Formula; Symmetry; Case; Method; Calculated electronic band gap [eV]; measured
orthorhombic Ta2LuLaN4O2; Fmm2; -; RS-DDH; 1.7; -
(100)-oriented tetragonal Al3V5 surface; I4/mmm; 7.3 Å thick film; HSE06 hybrid DFT; 0.0; -
(0001)-oriented rhombohedral CoMgO3 surface; R-3; 18.0 Å thick film; PBEsol+DMFT; 0.0; -
(11-20)-oriented rhombohedral Ni2TiHf surface; R-3m; 4.1 Å thick film; HSE06 hybrid DFT; 0.0; -
monoclinic Rb4SbAsSn2H2; Pm; -; TASK; 1.4; -
(10-10)-oriented trigonal Fe3CrSb4 surface; P-3m1; 10.2 Å thick film; GGA-PBEsol; 0.0; -
(111)-oriented cubic Cs2PoAt6 surface; Fm-3m; 20.7 Å thick film; r2SCAN meta-GGA; 1.3; -
(010)-oriented triclinic CsS3 surface; P-1; 9.1 Å thick film; HSE06 hybrid DFT; 2.8; -
Ir2Co3; I4/mmm; -; HSE06 hybrid DFT; 0.0; -
Mo2WTa3; -; (100)-cut slab, approximately 9 Å thick, indexed in the ordered unit cell, with Ru on the outermost Mo sites; HSE06 hybrid DFT; 0.0; -
orthorhombic VNbSi; Pnma; -; HSE06 hybrid DFT; 0.0; -
Zr3As2; -; (001)-cut slab, ≈10 Å thick, Zr → Ti substitution at the outermost Zr sites; HSE06 hybrid DFT; 0.0; -
Cu4AlGa3Te8; C2; -; r2SCAN meta-GGA; 0.8; CuAl0.25Ga0.75Te2 (alloy, I-42d): band gap = 1.34 eV (nanostructure)
rhombohedral MnPbAg2Cl6; R-3; -; HSE06 hybrid DFT; 4.1; -
(110)-oriented orthorhombic Ir4FeRu surface; Pmmm; 6.5 Å thick film; HSE06 hybrid DFT; 0.0; -
(10-10)-oriented hexagonal In5PtY3 surface; P-62m; 6.4 Å thick film; HSE06 hybrid DFT; 0.0; -